{"compound": "TlInGa2Cl8 (thallium indium gallium chloride)", "space_group": "P-3", "method": "HSE06", "theoretical least direct gap [eV]": 4.60, "theoretical band gap with spin-orbit coupling [eV]": 4.34, "theoretical least direct gap with spin-orbit coupling [eV]": 4.43}
{"compound": "PbPdBr6 (lead palladium bromide)", "space_group": "C2/c", "method": "HSE06", "theoretical least direct gap [eV]": 1.70, "theoretical band gap with spin-orbit coupling [eV]": 1.56, "theoretical least direct gap with spin-orbit coupling [eV]": 1.56}
{"compound": "In2SnS5 (indium tin sulfide)", "space_group": "P1", "method": "HSE06", "theoretical least direct gap [eV]": 2.41, "theoretical band gap with spin-orbit coupling [eV]": 2.41, "theoretical least direct gap with spin-orbit coupling [eV]": 2.41}
{"compound": "Cs3Sb2Br9", "space_group": "P-3m1", "method": "HSE06", "theoretical least direct gap [eV]": 2.38, "theoretical band gap with spin-orbit coupling [eV]": 2.24, "theoretical least direct gap with spin-orbit coupling [eV]": 2.27, "lab value": "optical gap 2.3 eV (powder), optical gap 2.52 eV (powder, absorption edge)"}
{"compound": "KNaMoO4 (potassium sodium molybdenum oxide)", "space_group": "P2_1/m", "method": "HSE06", "theoretical least direct gap [eV]": 6.04, "theoretical band gap with spin-orbit coupling [eV]": 6.02}
{"compound": "SrSAt", "space_group": "C2/m", "method": "HSE06", "theoretical least direct gap [eV]": 3.54, "theoretical band gap with spin-orbit coupling [eV]": 2.78, "theoretical least direct gap with spin-orbit coupling [eV]": 2.81}
{"compound": "AmBr2 (americium bromide)", "space_group": "Pnma", "method": "HSE06", "theoretical least direct gap [eV]": 2.27, "theoretical band gap with spin-orbit coupling [eV]": 1.78}
{"compound": "Fr2LiPuI6 (francium lithium plutonium iodide)", "space_group": "Fm-3m", "method": "r²SCAN+rVV10", "theoretical least direct gap [eV]": 1.04, "theoretical band gap with spin-orbit coupling [eV]": 0.83}
{"compound": "K2NaUBr8", "space_group": "P2/m", "method": "HSE06", "theoretical least direct gap [eV]": 1.75}
{"compound": "UO2I", "space_group": "Cmcm", "method": "HSE06", "theoretical least direct gap [eV]": 1.78}
{"compound": "Sc4N2S3", "space_group": "C2/m", "method": "HSE06", "theoretical least direct gap [eV]": 2.45, "theoretical band gap with spin-orbit coupling [eV]": 2.41}
{"compound": "Na3La2PuS6", "space_group": "C2/m", "method": "HSE06", "theoretical least direct gap [eV]": 2.71}
{"compound": "Cs2CuRuCl6 (cesium copper ruthenium chloride)", "space_group": "P-3m1", "method": "HSE06", "theoretical least direct gap [eV]": 1.56}
{"compound": "FeZr(PO4)3", "space_group": "Pna2_1", "method": "HSE06", "theoretical least direct gap [eV]": 0.81}
{"compound": "Rb2NaPaS4 (rubidium sodium protactinium sulfide)", "space_group": "P2/m", "method": "HSE06", "theoretical least direct gap [eV]": 2.90, "theoretical band gap with spin-orbit coupling [eV]": 2.60, "theoretical least direct gap with spin-orbit coupling [eV]": 2.69}
{"compound": "ZrS2Br2", "space_group": "P-1", "method": "HSE06", "theoretical least direct gap [eV]": 2.32, "theoretical band gap with spin-orbit coupling [eV]": 2.26}
{"compound": "Ba4HgI5", "space_group": "Immm", "method": "HSE06", "theoretical least direct gap [eV]": 0.54, "theoretical band gap with spin-orbit coupling [eV]": 0.53}
{"compound": "Rb2KAgCl4 (rubidium potassium silver chloride)", "space_group": "Cmcm", "method": "r²SCAN+rVV10", "theoretical least direct gap [eV]": 3.61}
{"compound": "C5H14Cl2N2O3Pt", "space_group": "P-1", "method": "r²SCAN+rVV10", "theoretical least direct gap [eV]": 2.84, "theoretical band gap with spin-orbit coupling [eV]": 2.55}
{"compound": "Rb4PoO4", "space_group": "P-1", "method": "HSE06", "theoretical least direct gap [eV]": 3.33, "theoretical band gap with spin-orbit coupling [eV]": 3.17, "theoretical least direct gap with spin-orbit coupling [eV]": 3.20}
{"compound": "Li6CoCl8", "space_group": "Fm-3m", "method": "HSE06", "theoretical least direct gap [eV]": 4.41}
{"compound": "NaAgC2 (sodium silver carbide)", "space_group": "P4/mmm", "method": "HSE06", "theoretical least direct gap [eV]": 2.69, "theoretical band gap with spin-orbit coupling [eV]": 1.91}
{"compound": "C5H12ClGaO", "space_group": "P2_1/c", "method": "HSE06", "theoretical least direct gap [eV]": 6.32, "theoretical band gap with spin-orbit coupling [eV]": 6.32}
{"compound": "CaYAlO4", "space_group": "I4mm", "method": "HSE06", "theoretical least direct gap [eV]": 5.75, "theoretical band gap with spin-orbit coupling [eV]": 5.14}